How well do first-principles methods describe rock-salt TmN?

Formation energy. Calculations give -1.797 eV/atom with GGA-PBE, -2.133 eV/atom with r²SCAN, -1.861 eV/atom with SevenNet-l3i5 (machine-learned potential) and -2.192 eV/atom with r²SCAN+rVV10. Measurements give -334 kJ/mol, or -1.73 eV/atom (formation enthalpy, rock salt).

Volume. Calculations give 13.92 Å³/atom with SevenNet-l3i5 (machine-learned potential), 13.93 Å³/atom with PET-OMat-S (machine-learned potential), 14.05 Å³/atom with GGA-PBE, 13.86 Å³/atom with MACE-MPA-0 (machine-learned potential), 13.78 Å³/atom with SCAN, 13.68 Å³/atom with r²SCAN and 13.62 Å³/atom with r²SCAN+rVV10. In the lab it is 13.90 Å³/atom (diffraction).

Lattice constant a. Calculations give 4.826 Å with GGA-PBE. Measurements give 4.809 Å (NaCl type), 4.8 Å (powder), 4.81 Å (powder) and 4.802 Å (NaCl type).

Density. Calculations give 10.81 g/cm³ with GGA-PBE, 11.1 g/cm³ with r²SCAN and 11.15 g/cm³ with r²SCAN+rVV10. Measurements give 10.84 g/cm³ (NaCl type) and 10.923 g/cm³ (X-ray).